Nb2NSe2 (space group P-3m1)
functional: r²SCAN+D4
cell volume per atom: 17.5 A^3/atom

ThGeTe (space group P4/nmm)
functional: r²SCAN+rVV10
cell volume per atom: 27.4 A^3/atom

SrYPd4Ga2 (space group P-6m2)
functional: GGA-PBEsol
cell volume per atom: 19.5 A^3/atom

Pd2InSb (space group P-6m2)
functional: r²SCAN
cell volume per atom: 20.2 A^3/atom

TaO(PO4) (space group Cc)
functional: r²SCAN
cell volume per atom: 12.7 A^3/atom
measured: TaO(PO4) (P21/c): volume = 14.08 Å³/atom (diffraction)

Ta3O7F (space group Cmmm)
functional: r²SCAN+rVV10
cell volume per atom: 12.0 A^3/atom

RbSn2I2F (space group P-3m1)
functional: r²SCAN+rVV10
cell volume per atom: 36.7 A^3/atom

Sr4Sb4I3 (space group I4/mmm)
functional: optB86b-vdW
cell volume per atom: 34.4 A^3/atom

BaAg3Sb2 (space group P-3m1)
functional: r²SCAN
cell volume per atom: 26.1 A^3/atom

LiBeF3 (space group R-3)
functional: r²SCAN+rVV10
cell volume per atom: 16.5 A^3/atom

CaMg2Bi2 (space group P6_3/mmc)
functional: r²SCAN+rVV10
cell volume per atom: 30.3 A^3/atom
measured: CaMg2Bi2 (P-3m1): volume = 29.57 Å³/atom (173 K, diffraction)

Na2CaSiO4 (space group Pc)
functional: GGA-PBEsol
cell volume per atom: 14.2 A^3/atom
measured: Na2CaSiO4 (P213): volume = 13.08 Å³/atom (diffraction)